Computed values

Task: estimate the rev-vdW-DF2 result for WMoSTe3 in No. 44 ((010) plane strained biaxially by -3%).
Answer: cell volume per atom 23 Å³ per atom

Q: What does PET-OMat-S (machine-learned potential) give for Co4GeSi in No. 187?
A: The cell volume per atom is 11 Å³ per atom.

Q: What does GFN1-xTB (tight binding) give for SnGe2 in P6/mmm?
A: The cell volume per atom is 18 Å³ per atom.

Q: What does r2SCAN give for Ca2SbH in No. 187 (under 6 GPa)?
A: The cell volume per atom is 29 Å³ per atom.

Q: What does SevenNet-l3i5 (machine-learned potential) give for ilmenite-type MnGeO3 in No. 148 (under 20 GPa)?
A: The cell volume per atom is 10 Å³ per atom.
As measured, MnGeO3 (Pbca) at ambient pressure has a volume of 12.07 Å³/atom (diffraction).

Q: What does PBEsol give for AgIn in No. 227?
A: The cell volume per atom is 20 Å³ per atom.

Q: What does PBEsol give for PbSnSe2 in R-3m (+3.6% uniaxial strain along [11-20])?
A: The cell volume per atom is 28 Å³ per atom.

Task: estimate the LDA result for La2CoMnO6 in No. 225.
Answer: cell volume per atom 11 Å³ per atom

Q: What does EAM (force field) give for L10 NiFe in P4/mmm (-1.5% uniaxial strain along [001])?
A: The cell volume per atom is 10 Å³ per atom.
Experiment gives unstrained NiFe (P4/mmm) a volume of 11.49 Å³/atom (diffraction).

Task: estimate the r2SCAN result for VAl2 in No. 139 (remark: not the ground state).
Answer: cell volume per atom 15 Å³ per atom

Q: What does r2SCAN give for In6Te in R-3m?
A: The cell volume per atom is 36 Å³ per atom.

Q: What does rigid-ion Morse (force field) give for SrAl2ZrO6 in No. 155?
A: The cell volume per atom is 10 Å³ per atom.